Pd (space group Fm-3m, #225) by PBE => V/N 15.3 A^3/atom; vs measured: volume 14.75 Å³/atom (diffraction)
Ga3AlN2P2 (space group Cmm2), +1.2% biaxial strain in the (001) plane by PBE => V/N 16.2 A^3/atom
Pb2RuNbO6 (space group P4/mmm), -2% biaxial strain in the (001) plane by PBE => strain perpendicular to the (001) plane 1.317 %
Bi2Se3, 2D sheet by HSE06@PBE => EA 4.82 eV
Ti2N2O (space group I4/mmm) by r2SCAN => ΘD (elastic) 522.8 K
Sc2AlN3 (space group Imm2), on the lattice of In2AlN3 by PW91 => reciprocal of the direction-averaged inverse hole effective mass 2.213 m_0
Al2GaCo2 (space group P3m1, #156) by PBE => formation enthalpy -0.37 eV atom⁻¹
zinc-blende CdS (space group F-43m) by PBE => bulk modulus B 54 GPa; vs measured: CdS (P63mc): bulk modulus 61.5 GPa